Simulation summary

PBE+D3(BJ) run on Ge2SiN4 (No. 11) finished: hole effective mass m_h* harmonically averaged over directions = 1.350 m_e
DFT (LDA) run on WAl intermetallic (No. 67) finished: average DOS within approximately ±0.2 eV of the Fermi level = 0.606 states/eV per atom, Fermi velocity averaged over the Fermi surface = 4.821 10⁵ m/s
PBE+D3 run on SiO2 (I4/mmm), at 6 GPa finished: mean atomic volume = 17.0 Å³/atom [lab value: SiO2 (P3121) at ambient pressure: volume = 12.62 Å³/atom (diffraction)]
PBE+SOC run on MoSSe, sheet, +2% biaxial strain in its plane finished: calculated min. direct gap = 1.373 eV
rev-vdW-DF2 run on tungsten molybdenum telluride WMoTe4 (No. 187), ε_biax = -2.25% in the (0001) plane (remark: without LO-TO splitting) finished: highest optical phonon frequency at Γ = 285 cm^-1
DFT (LDA) run on scandium aluminum nitride Sc3Al2N5 (No. 12) finished: electron effective mass m* = 0.32 m_e
DFT (LDA) run on GeSi2 (P-3m1), +2% biaxial strain in the (0001) plane, other dimensions held finished: lowest q = 0 optical phonon frequency ν_opt (minus sign if imaginary) = 75.85 cm^-1
DFT-PBEsol run on hafnium zirconium titanium sulfide HfZr2TiS8 (No. 121) finished: ρ = 4.659 g/cm3, ⟨d_NN⟩ = 2.428 Å, a-axis lattice constant = 6.125 Å, unit-cell edge length c = 12.64 Å, mean radius of the first coordination shell around the sulfur site = 2.482 Å
DFT-r2SCAN run on CoCuAl2 (P4/mmm), +1.5% uniaxial strain along [100] finished: average DOS within approximately ±0.2 eV of the Fermi level = 0.288 states/eV per atom, Fermi velocity averaged over the Fermi surface = 7.385 10⁵ m/s, spin polarisation in the vicinity of the Fermi level = -6.88 %, maximum site-projected spin moment = 0.806 Bohr magnetons
DFT (LDA) run on copper tin oxide CuSnO2 (No. 129) finished: mean atomic volume = 13.8 Å³/atom
BLYP run on yttrium bismuth niobium oxide Y2BiNbO7 (No. 74) finished: electron effective mass m* = 0.77 m_e
PET-OMat-S (machine-learned potential) run on MnCo2TiO6 (R3) (remark: without LO-TO splitting) finished: highest optical phonon frequency at Γ = 641 cm^-1
BLYP run on bismuth aluminum oxide BiAl3O6 (No. 146) finished: calculated min. direct gap = 2.921 eV
PBE+U run on yttrium chromium fluoride YCrF7 (No. 4) finished: a-axis lattice constant = 5.877 Å, cell length b = 5.581 Å, unit-cell edge length c = 8.287 Å, cell angle beta (conventional cell) = 105.9 °
DFT-HSE06 run on Sn4AsF4Cl (No. 8), pressurized to 3 GPa (remark: doubtful: the step to a band edge, which was taken from another method's bands, may not hold here) finished: calculated min. direct gap = 0.595 eV
PET-OMat-S (machine-learned potential) run on MnCo2Pt intermetallic (No. 25) finished: mean atomic volume = 12.8 Å³/atom
SevenNet-0 (machine-learned potential) run on In3Al3As2Sb4 (Cm) finished: ΔH_f = -0.19 eV/atom
DFT-PBE run on In2AlP2As (P3m1) finished: elastic constant C33 = 121.8 GPa, elastic constant C44 = 28.19 GPa
DFT (LDA) run on FePdNi intermetallic (No. 44), -1% [010] uniaxial strain finished: average DOS within approximately ±0.2 eV of the Fermi level = 0.733 states/eV per atom, Fermi velocity averaged over the Fermi surface = 3.683 10⁵ m/s, spin polarisation in the vicinity of the Fermi level = -55.83 %, maximum site-projected spin moment = 2.863 Bohr magnetons
PBE+D3(BJ) run on trigonal Se, +3% [11-20] uniaxial strain finished: mean atomic volume = 24.8 Å³/atom [lab value: unstrained Se (P3121): volume = 26.10 Å³/atom (diffraction)]
PBE+D3 run on RbC8 (P6/mmm), +1% biaxial strain in the (0001) plane finished: mean atomic volume = 13.8 Å³/atom
DFT-PBEsol run on cubic perovskite SrCoO3 (No. 221), ε_biax = -2.4% in the (001) plane finished: net magnetization = 0.51 μB/atom [lab value: unstrained SrCoO3 (cubic perovskite, Pm-3m): saturation moment per atom = 0.5 μB]
GFN1-xTB (tight binding) run on In5P4As (No. 119), ε_biax = +0.75% in the (001) plane finished: E_strain = 0.629 meV/atom, ⟨σ_∥⟩ (tension positive) = 0.524 GPa
DFT-PBEsol run on potassium indium sulfide KInS2 (No. 166), ε_biax = -0.75% in the (0001) plane finished: lowest q = 0 optical phonon frequency ν_opt (minus sign if imaginary) = 97.93 cm^-1, average electronic part of the relative permittivity = 5.606, isotropically averaged refractive index n(λ → ∞) = 2.368, n_e − n_o = -0.343